## AlNbTiW (P4mm)
r2SCAN meta-GGA results
atomic volume: 16 Å³ per atom

## GeBi4Te7 (P-3m1)
GFN1-xTB (tight binding) results
atomic volume: 29 Å³ per atom

## Ga2O3 (Pbcn)
DFT (PBEsol) results
atomic volume: 9 Å³ per atom
experiment: Ga2O3 (C2/m): volume = 10.44 Å³/atom (273 K, diffraction)

## Zr2NbCo6Sn3 (Immm)
DFT (PBEsol) results
atomic volume: 15 Å³ per atom

## In2Mg6N (P4/mmm)
r2SCAN+rVV10 results
atomic volume: 19 Å³ per atom

## ordered Hf0.5Ti0.5S0.25Se1.75 (P3m1), -1% (0001) biaxial strain
r2SCAN+D3(BJ) results
atomic volume: 23 Å³ per atom

## hexagonal CdSe, uniaxially strained by -0.75% along [11-20]
bond-order (force field) results
atomic volume: 28 Å³ per atom
experiment: unstrained CdSe (P63mc): volume = 28.05 Å³/atom (diffraction)

## SrAlGaS2Se2 (Ama2)
r2SCAN meta-GGA results
atomic volume: 26 Å³ per atom

## BaCu3 (R-3m)
r2SCAN meta-GGA results
atomic volume: 21 Å³ per atom

## FeP2 (Immm)
DFT (PBEsol) results
atomic volume: 12 Å³ per atom

## CaGa2NiRu (I-4m2)
SevenNet-l3i5 (machine-learned potential) results
atomic volume: 18 Å³ per atom

## ordered Ga0.75Al0.25P0.25As0.75 (Pmm2), +1% (001) biaxial strain
SevenNet-0 (machine-learned potential) results
atomic volume: 23 Å³ per atom

## TaW2N3 (R32)
TPSS results
atomic volume: 11 Å³ per atom

## GaSb (R-3m), uniaxially strained by +2% along [0001]
BEEF-vdW results
atomic volume: 31 Å³ per atom

## BaTa2Se6 (P-31m)
HSE06 hybrid DFT results
atomic volume: 30 Å³ per atom

## Cl4Rb2Yb (I4/mmm)
HSE06 hybrid DFT results
atomic volume: 35 Å³ per atom

## Cu3Si (Pmm2)
r2SCAN meta-GGA results
atomic volume: 12 Å³ per atom

## BiISe (P6_3mc)
optB86b-vdW results
atomic volume: 35 Å³ per atom
experiment: BiISe (Pnma): volume = 32.34 Å³/atom (293 K, diffraction)

## MoP3TaZr (R3)
r2SCAN+SOC results
atomic volume: 16 Å³ per atom

## AsNiSc (F-43m)
DFT (PBEsol) results
atomic volume: 16 Å³ per atom

## A15 Nb3Sn
HSE12 results
atomic volume: 18 Å³ per atom
experiment: volume = 18.42 Å³/atom (diffraction)

## CdLiNaO2 (P3m1)
r2SCAN meta-GGA results
atomic volume: 12 Å³ per atom

## rock-salt CHf (Fm-3m)
WC results
atomic volume: 12 Å³ per atom

## AsP2SeY4 (P2/m), +0.75% (001) biaxial strain
DFT (PBEsol) results
atomic volume: 23 Å³ per atom

## Au2AgPdIn2 (C2)
MACE-MPA-0 (machine-learned potential) results
atomic volume: 19 Å³ per atom

## Pb2SiGe3 (Cm)
HSE06 hybrid DFT results
atomic volume: 28 Å³ per atom

## La2PtRu3 (R-3m)
DFT (PBEsol) results
atomic volume: 19 Å³ per atom

## Al2Hf3Mo (P-3m1)
DFT (PBEsol) results
atomic volume: 18 Å³ per atom

## Al3GaIn2N6 (P3m1)
DFT (PBEsol) results
atomic volume: 12 Å³ per atom

## NbNiRuW (P-1)
PET-OMat-S (machine-learned potential) results
atomic volume: 15 Å³ per atom

## AgCdCu (I4mm)
r2SCAN meta-GGA results
atomic volume: 16 Å³ per atom

## ordered MgS0.5Te0.5 (P3m1), uniaxially strained by -1% along [0001]
DFT (PBEsol) results
atomic volume: 27 Å³ per atom